Calculated properties

Li2Ge3I8 in C2/m; r2SCAN+rVV10; atomic volume 33.1 Å³ per atom
RbMnNpO6 in P312; r2SCAN; atomic volume 16.7 Å³ per atom
ZnMnWO6 in P4_2nm; r2SCAN+U; atomic volume 10.4 Å³ per atom
Sc4Ir2Si in R-3m; r2SCAN; atomic volume 18.8 Å³ per atom
LaPdAl in P-62m; r2SCAN; atomic volume 22.0 Å³ per atom
C6H20Cl2N4O4S in C2/c; r2SCAN+rVV10; atomic volume 8.9 Å³ per atom [expt.: volume = 9.13 Å³/atom (110 K, diffraction)]
Pd4Te in P-421c; r2SCAN; atomic volume 17.2 Å³ per atom
Rb3K(TeO3)2 in P-3m1; r2SCAN; atomic volume 22.4 Å³ per atom